## Rb$_{2}$P$_{5}$N (space group #69)
HSE06 results
computed band gap: 1.29 eV

## wurtzite indium(III) antimonide (space group #186)
PBE0 results
computed smallest valence-to-conduction band gap at the same k-point: 0.967 eV
experimental value: InSb (sphalerite, F-43m): band gap 0.18 eV (at Γ)

## PbZn$_{4}$S$_{2}$Se$_{3}$ (space group #160)
SG4 results
ΔE$_{f}$: -0.54 eV/atom

## VClBr3 (space group Pmn21), at 1 GPa
HSE06+D3(BJ) results
computed band gap: 1.86 eV

## Sn$_{3}$PbS$_{3}$Se (space group #8)
HSE06 results
electron band mass: 0.19 m_e

## CdPbF$_{6}$ (space group #148)
LDA results
computed band gap: 2.32 eV

## ZnHfSiO$_{5}$ (space group #15)
r2SCAN+D3(BJ)-ATM results
remark: doubtful
reciprocal of the direction-averaged inverse hole effective mass: 3.141 m_e

## ordered Zn$_{0.25}$Hg$_{0.75}$S (space group #38)
Stillinger-Weber (force field) results
lowest q = 0 optical phonon frequency ν$_{opt}$ (minus sign if imaginary): 25.30 cm-1

## BeHgZnS$_{3}$ (space group #156)
PET-OMAD-S+D3(BJ) (machine-learned potential) results
ΔE$_{f}$: -0.67 eV/atom

## In$_{3}$N$_{2}$As (space group #156)
r2SCAN results
mean atomic volume: 19.3 Å³ per atom

## W$_{3}$Al$_{4}$ (space group #139)
SevenNet-0 (machine-learned potential) results
mean atomic volume: 15.2 Å³ per atom

## zircon-type hafnium orthosilicate
SevenNet-l3i5 (machine-learned potential) results
mean atomic volume: 11.0 Å³ per atom
experimental value: volume 10.73 Å³/atom (diffraction)

## BaMg$_{2}$Cu$_{2}$ (space group #69)
HSE06 results
computed band gap: 0.00 eV

## Ba$_{2}$HgO$_{2}$Cl$_{2}$ (space group #12)
r2SCAN results
ρ$_{calc}$: 5.509 g/cm3
average nearest-neighbor distance ⟨d$_{NN}$⟩: 2.541 angstrom
unit cell dimension b: 4.213 angstrom
unit-cell edge length c: 8.044 angstrom
β angle of the conventional unit cell: 120.9 degrees
mean Ba-site bond distance (CN = 3): 2.592 angstrom

## In$_{3}$P$_{2}$As (space group #164), +1% [0001] uniaxial strain
optB88-vdW results
density of electronic states g(E) within roughly 0.2 eV on either side of the Fermi level: 0.518 states/eV per atom

## germanium(IV) selenide (space group #205)
HSE06 results
remark: without LO-TO splitting
highest optical phonon frequency at Γ: 273 cm-1

## InAl2AsPSb (space group C2)
PET-MAD-S 1.6 (machine-learned potential) results
mean atomic volume: 25.7 Å³ per atom

## SrYAgTe$_{3}$ (space group #63)
r2SCAN results
ρ$_{calc}$: 5.909 g/cm3
average nearest-neighbor distance ⟨d$_{NN}$⟩: 2.938 angstrom
a-axis lattice constant: 4.433 angstrom
unit cell dimension b: 14.77 angstrom
unit-cell edge length c: 11.45 angstrom
mean Sr-site bond distance (CN = 10): 3.607 angstrom

## B-vanadia, shear strain of +3% between the [001] and [010] directions
r2SCAN results
lowest q = 0 optical phonon frequency ν$_{opt}$ (minus sign if imaginary): 110.8 cm-1
mean clamped-ion dielectric constant: 7.882
zero-frequency electronic refractive index (directional average): 2.808
experimental value: unstrained V2O5 (Pmmn): electronic permittivity 4, refractive index 2.42

## Pb$_{4}$HgS$_{5}$ (space group #79)
PBEsol results
ΔE$_{f}$: -0.45 eV/atom

## InSb2AlP3As (space group Amm2)
HSE06 results
computed band gap: 0.00 eV

## molybdenum(IV) telluride (space group #186)
r2SCAN+rVV10 results
computed smallest valence-to-conduction band gap at the same k-point: 1.106 eV
experimental value: MoTe2 (P63/mmc): smallest direct gap 1.06 eV (spectroscopic ellipsometry)

## TiZnCu2S2Se2 (space group Fmm2, #42)
HSE06 results
mean atomic volume: 20.7 Å³ per atom

## Hf2Au3 (space group P4/nmm), on the lattice of Ti2Au3
r2SCAN results
remark: without LO-TO splitting
highest optical phonon frequency at Γ: 197 cm-1